{"compound": "Zr3V", "space_group": "Cmcm, orthorhombic", "method": "r2SCAN", "computed VBM–CBM gap [eV]": 0.0}
{"compound": "rhombohedral lanthanum aluminate", "space_group": "R-3c, rhombohedral", "system": "+1.2% shear strain between [1-100] and [11-20]", "method": "r2SCAN", "strain energy E_s [meV atom⁻¹]": 0.473, "τ [GPa]": 1.356}
{"compound": "Cd3Be2STe4", "space_group": "Cm, monoclinic", "method": "PBEsol", "bulk modulus [GPa]": 50}
{"compound": "Sr3GeO5", "space_group": "P-43m, cubic", "method": "HSE06", "cell volume per atom [Å3/atom]": 17}
{"compound": "Fe2Co9Pd", "space_group": "P3m1, trigonal", "system": "-2% uniaxial strain along [0001]", "method": "PBEsol", "largest atomic spin magnetic moment [Bohr magnetons]": 2.501, "strain energy E_s [meV atom⁻¹]": 4.699, "axial stress under uniaxial loading (tensile positive) [GPa]": -7.134}
{"compound": "WIrO4", "space_group": "Cmmm, orthorhombic", "system": "+1% biaxial strain in the (100) plane", "method": "PBEsol", "computed VBM–CBM gap [eV]": 0.0}
{"compound": "Nb3Mo3Ni2", "space_group": "P4mm, tetragonal", "method": "HSE06", "single-crystal elastic constant C33 [GPa]": 300.5, "single-crystal elastic constant C44 [GPa]": 80.99, "polycrystalline Poisson's ratio ν (Hill average)": 0.351, "aggregate compressional wave velocity V_P [km/s]": 5.777, "aggregate shear-wave velocity V_S [km/s]": 2.769, "Debye temperature from elastic constants [K]": 374.8}
{"compound": "Al8Te3Se", "space_group": "Amm2, orthorhombic", "method": "PBEsol", "mass density [g/cm3]": 4.388, "mean nearest-neighbour distance [Å]": 2.734, "lattice parameter a [Å]": 5.273, "b lattice parameter [Å]": 5.266, "c lattice constant [Å]": 18.47, "average first-shell bond length around the Al site [Å]": 2.807}
{"compound": "magnesium metagermanate (MgGeO3)", "space_group": "R32, rhombohedral", "method": "PBEsol", "single-crystal elastic constant C33 [GPa]": 352.1, "single-crystal elastic constant C44 [GPa]": 100.7, "polycrystalline Poisson's ratio ν (Hill average)": 0.265, "aggregate compressional wave velocity V_P [km/s]": 8.023, "aggregate shear-wave velocity V_S [km/s]": 4.538, "Debye temperature from elastic constants [K]": 704.5, "lab value": "MgGeO3 (ilmenite structure, R-3): longitudinal speed of sound 7.97 km/s (polycrystal), transverse speed of sound 4.21 km/s (polycrystal)"}
{"compound": "SnGeSe2", "space_group": "P4/mmm", "method": "OFR2", "computed VBM–CBM gap [eV]": 0.0}
{"compound": "InGaN2", "space_group": "P-3m1", "method": "MACE-MPA-0 (machine-learned potential)", "cell volume per atom [Å3/atom]": 11}
{"compound": "Ca5Ga2P4", "space_group": "Cmce, orthorhombic", "system": "at 8 GPa", "method": "r2SCAN", "cell volume per atom [Å3/atom]": 23}
{"compound": "KHfCl3", "space_group": "P63/mmc, hexagonal", "method": "r2SCAN", "remark": "doubtful", "DOS within ~0.2 eV of E_F [states/eV per atom]": 0.343}
{"compound": "ZrTiNi2Ge4", "space_group": "P4mm, tetragonal", "method": "BEEF-vdW", "E_form [eV/atom]": -0.5}
{"compound": "TiSiC2", "space_group": "P63mc, hexagonal", "method": "MACE-MPA-0 (machine-learned potential)", "VRH shear modulus G [GPa]": 57.19, "isotropic Young's modulus in the Voigt–Reuss–Hill (VRH) scheme [GPa]": 150.5, "single-crystal elastic constant C11 [GPa]": 293.1, "single-crystal elastic constant C12 [GPa]": 134.7, "single-crystal elastic constant C13 [GPa]": 113.5, "single-crystal elastic constant C33 [GPa]": 114.2}
{"compound": "BaLi2Pd", "space_group": "Cmcm, orthorhombic", "method": "PBEsol", "cell volume per atom [Å3/atom]": 24}
{"compound": "CuPo", "space_group": "F-43m", "method": "optB88-vdW", "remark": "without LO-TO splitting", "top zone-centre optical mode [1/cm]": 158}
{"compound": "C10H10Br2CdN6O2", "space_group": "P-1, triclinic", "system": "on the lattice of C10H10Cl2CdN6O2", "method": "vdW-DF2", "computed E_g^dir [eV]": 1.885}
{"compound": "Ge3SSe3Te2", "space_group": "P3m1, trigonal", "system": "-2.4% biaxial strain in the (0001) plane", "method": "r²SCAN+D3(BJ)", "DOS within ~0.2 eV of E_F [states/eV per atom]": 0.486, "average in-plane stress (tensile positive) [GPa]": -3.035}
{"compound": "Ag2GeS3", "space_group": "Cmc21, orthorhombic", "method": "SCAN0", "computed E_g^dir [eV]": 2.702, "lab value": "smallest direct gap 2.13 eV (powder, UV-vis diffuse reflectance)"}
{"compound": "Ti2SSe3", "space_group": "P21/m, monoclinic", "method": "HSE06", "electron band mass [m0]": 0.84}
{"compound": "Zn3Al2S5Se", "space_group": "R3, rhombohedral", "system": "+1% biaxial strain in the (0001) plane", "method": "revPBE0", "strong-absorption onset (α = 10 μm⁻¹) [eV]": 5.062, "R at 589 nm [%]": 14.39, "index of refraction at 589 nm": 2.223, "Im(ñ) at 589 nm": 0.000, "index of refraction at 193 nm": 3.295, "Im(ñ) at 193 nm": 0.860}
{"compound": "MnFeCo6", "space_group": "I4/mmm, tetragonal", "method": "MEAM (force field)", "cell volume per atom [Å3/atom]": 11}
{"compound": "Fe2CoNi", "space_group": "P4/mmm, tetragonal", "method": "WC", "remark": "doubtful: it includes the strain energy of another functional's geometry", "E_form [eV/atom]": 0.0}